DFT results

When Ca2IrZnC in P4/mmm (at 20 GPa) is calculated with hybrid DFT (HSE06), the density of states within about 0.2 eV of the Fermi level is 0.338 states/eV per atom.
We ran DFT (r2SCAN) on CeLi$_{2}$In in #123 (+4.5% [001]/[100] shear strain) (remark: doubtful) and found that its density of states within about 0.2 eV of the Fermi level is 1.159 states/eV per atom.
When CoInRu$_{4}$ in #6 is calculated with DFT (PBEsol), the density of states within about 0.2 eV of the Fermi level is 1.204 states/eV per atom, the spin polarisation near the Fermi level is -5.97 % and the largest spin moment on one atom is 0.444 μB.
When Sc$_{4}$ZrCd$_{5}$ in #123 (with the lattice vectors of Sc$_{4}$ZrZn$_{5}$) is calculated with WC, the density of states within about 0.2 eV of the Fermi level is 1.093 states/eV per atom.
When Hf$_{2}$PdN in #63 (uniaxially strained by +3% along [100], zero transverse strain) is calculated with HSE12s, the density of states within about 0.2 eV of the Fermi level is 0.518 states/eV per atom.
When HfPSe in #71 is calculated with DFT (PBEsol), the density of states within about 0.2 eV of the Fermi level is 0.145 states/eV per atom.
When Rh$_{8}$Cu in #139 (at 4 GPa) is calculated with MS2, the density of states within about 0.2 eV of the Fermi level is 1.545 states/eV per atom.
When Fe$_{7}$Al in #225 (with the lattice vectors of Ni$_{7}$Al) is calculated with revTPSS, the density of states within about 0.2 eV of the Fermi level is 1.173 states/eV per atom, the spin polarisation near the Fermi level is 0.16 % and the largest spin moment on one atom is 2.157 μB.
When TiTaCo2Al4 in Pmm2 (+1.5% biaxial strain in the (010) plane, other dimensions held) is calculated with DFT (r2SCAN), the density of states within about 0.2 eV of the Fermi level is 0.384 states/eV per atom, the energy relative to the unstrained cell is 6.801 meV/atom and the mean in-plane stress, positive in tension is 5.150 GPa.
We ran DFT (r2SCAN) on Ru7Rh2Ni in P3m1 (-4.5% biaxial strain in the (0001) plane, other dimensions held) and found that its density of states within about 0.2 eV of the Fermi level is 0.854 states/eV per atom, its energy relative to the unstrained cell is 147.1 meV/atom and its mean in-plane stress, positive in tension is -44.81 GPa.
When TiMoCo in P3m1 is calculated with DFT (r2SCAN), the density of states within about 0.2 eV of the Fermi level is 1.181 states/eV per atom, the mean Fermi velocity is 2.474 10⁵ m/s, the spin polarisation near the Fermi level is 1.27 % and the largest spin moment on one atom is 1.532 μB.
When Co$_{3}$AgAl$_{4}$ in #123 is calculated with hybrid DFT (HSE06) (remark: doubtful: the k-mesh, or the interpolation on it, may be too coarse), the density of states within about 0.2 eV of the Fermi level is 0.267 states/eV per atom.
When CoPd$_{2}$Ni$_{2}$ in #107 is calculated with DFT-LDA, the density of states within about 0.2 eV of the Fermi level is 1.382 states/eV per atom, the spin polarisation near the Fermi level is -71.69 % and the largest spin moment on one atom is 1.767 μB.
We ran DFT-LDA on FeAl in Pm-3m (-1% uniaxial strain along [110]) and found that its density of states within about 0.2 eV of the Fermi level is 1.147 states/eV per atom, its mean Fermi velocity is 3.116 10⁵ m/s, its spin polarisation near the Fermi level is -62.35 % and its largest spin moment on one atom is 0.640 μB. Experiment gives unstrained FeAl (Pm-3m) an ordered moment of 0 μB (for Fe).
When InBi in #129 ((100) biaxial strain, ε = -3.6%) is calculated with WC, the density of states within about 0.2 eV of the Fermi level is 0.285 states/eV per atom.
We ran vdW-DF2 on FeV$_{2}$TeSe$_{5}$ in #8 (with the lattice vectors of FeV$_{2}$TeS$_{5}$) and found that its density of states within about 0.2 eV of the Fermi level is 0.569 states/eV per atom, its spin polarisation near the Fermi level is -41.53 % and its largest spin moment on one atom is 1.976 μB.
We ran hybrid DFT (HSE06) on Hf$_{2}$Nb$_{3}$Te$_{4}$ in #8 (+3.6% [001]/[010] shear strain) and found that its density of states within about 0.2 eV of the Fermi level is 0.316 states/eV per atom.
When MgTi3Ru4 in R-3m (-1% biaxial strain in the (0001) plane) is calculated with SCAN+rVV10, the density of states within about 0.2 eV of the Fermi level is 0.681 states/eV per atom.
When NbNi5 in C2/m is calculated with DFT (PBEsol), the density of states within about 0.2 eV of the Fermi level is 0.812 states/eV per atom.
We ran DFT (PBEsol) on NaCl-type ErP (under biaxial strain of +3.6% in the (110) plane, other dimensions fixed) (remark: not the ground state) and found that its density of states within about 0.2 eV of the Fermi level is 3.017 states/eV per atom, its mean Fermi velocity is 0.803 10⁵ m/s, its spin polarisation near the Fermi level is -89.91 %, its largest spin moment on one atom is 2.667 μB, its energy relative to the unstrained cell is -4.934 meV/atom and its mean in-plane stress, positive in tension is 5.623 GPa. As measured, unstrained ErP (Fm-3m) has an ordered moment of 5.7 μB (for Er).
When ZnGa$_{3}$ in #123 (uniaxial strain ∥ [110]: +1%) is calculated with WC, the density of states within about 0.2 eV of the Fermi level is 0.402 states/eV per atom and the mean Fermi velocity is 11.68 10⁵ m/s.
We ran TM on NbAl$_{6}$ in #12 (uniaxial strain ∥ [001]: +1.6%) and found that its density of states within about 0.2 eV of the Fermi level is 0.481 states/eV per atom.
When PtFePdNi in #10 is calculated with WC, the density of states within about 0.2 eV of the Fermi level is 0.978 states/eV per atom, the mean Fermi velocity is 3.058 10⁵ m/s, the spin polarisation near the Fermi level is -62.07 % and the largest spin moment on one atom is 3.044 μB.
When TaRu in #123 ((100) biaxial strain, ε = +1%) is calculated with DFT (r2SCAN), the density of states within about 0.2 eV of the Fermi level is 0.940 states/eV per atom, the mean Fermi velocity is 5.064 10⁵ m/s, the energy relative to the unstrained cell is 3.980 meV/atom and the mean in-plane stress, positive in tension is 4.105 GPa.
We ran DFT-LDA on VNi in P4/mmm (-0.5% uniaxial strain along [001]) and found that its density of states within about 0.2 eV of the Fermi level is 0.951 states/eV per atom and its mean Fermi velocity is 3.637 10⁵ m/s.
We ran AM05 on MoP$_{2}$ in #36 ((001) biaxial strain, ε = -0.8%) and found that its density of states within about 0.2 eV of the Fermi level is 0.165 states/eV per atom.
When Ti$_{5}$In$_{2}$ in #12 (uniaxial strain ∥ [001]: -2%) is calculated with DFT (PBEsol), the density of states within about 0.2 eV of the Fermi level is 1.055 states/eV per atom, the energy relative to the unstrained cell is 2.642 meV/atom and the uniaxial stress, positive in tension is -2.040 GPa.
We ran AM05 on LuNb2Al4 in I4/mmm (+1% biaxial strain in the (001) plane) and found that its density of states within about 0.2 eV of the Fermi level is 0.508 states/eV per atom.
We ran DFT (PBEsol) on CaMg$_{2}$Au$_{2}$ in #139 (with the lattice vectors of BaMg$_{2}$Au$_{2}$) and found that its density of states within about 0.2 eV of the Fermi level is 0.440 states/eV per atom.
When MgRhZn$_{2}$O$_{6}$ in #146 (at 5 GPa) is calculated with WC, the density of states within about 0.2 eV of the Fermi level is 0.700 states/eV per atom.
When WIn2OF5 in I4mm is calculated with DFT-LDA, the density of states within about 0.2 eV of the Fermi level is 0.602 states/eV per atom.
We ran DFT-LDA on Pd2NiPtGe2 in P-4m2 (on the lattice of Pd2CoNiGe2) and found that its density of states within about 0.2 eV of the Fermi level is 0.171 states/eV per atom.